Simulation summary

crystal, symmetry, case, method, remark, result, experiment
rhombohedral VCr2AlO6, R3, (0001) plane strained biaxially by -2%, DFT-PBE, not the ground state, volume 10 Å³ per atom, -
AlB2-type molybdenum diboride, -, -, MACE-MPA-0 (machine-learned potential), -, volume 9 Å³ per atom, volume = 8.14 Å³/atom (diffraction)
monoclinic InGa3Al2N6, Cm, -, PET-OMat-S (machine-learned potential), -, volume 12 Å³ per atom, -
Zr2N, P42/mnm, -, DFT (r2SCAN), -, lattice constant a 5.415 Å; lattice constant c 3.305 Å; density 6.732 g/cm³; mean distance to the nearest neighbour 2.271 Å; shortest distance from N to its first shell of neighbours 2.271 Å; longest distance from N to its first shell of neighbours 2.271 Å, -